Simulation summary

[GFN1-xTB (tight binding)] SnZr₂WS₈ in P3m1, #156 (remark: doubtful: it relaxed to a cell whose proportions differ from the given one's by over 8%): incompressibility = 49 GPa
[GGA-PBEsol] Sc in Fm-3m: C44 = 35.24 GPa
[GGA-PBE] ordered Cd₀.₅Zn₀.₅S in R3m, #160, -2.4% uniaxial deformation along [0001], cell otherwise fixed: hole effective mass m_h* harmonically averaged over directions = 0.351 mₑ
[r²SCAN] α-quartz SiO₂ in P3₂21, #154, pressurized to 3 GPa (remark: without LO-TO splitting): maximum zone-center phonon frequency (no LO-TO splitting) = 1157 1/cm [experimental value: SiO2 (P3221) at ambient pressure: highest zone-centre phonon 1157 cm⁻¹ (1.5 K, infrared reflectivity fit)]
[GGA-PBEsol] LaLuB6C6 in R3m: calculated band gap = 0.00 eV
[r²SCAN] Sn₂GeAs₄ in P2₁/m, #11: volume = 30.7 Å³ per atom
[GGA-PBE] InGa₂N₃ in Cm, #8, (100) biaxial strain, ε = -2%: distance from N to its farthest first-shell neighbor = 2.176 Å, ε_zz (z normal to the (100) plane) = 1.629 %
[HSE06@PBE] Sr2HfZrO6 in P21/c, +0.8% biaxial strain in the (001) plane: calculated band gap = 5.71 eV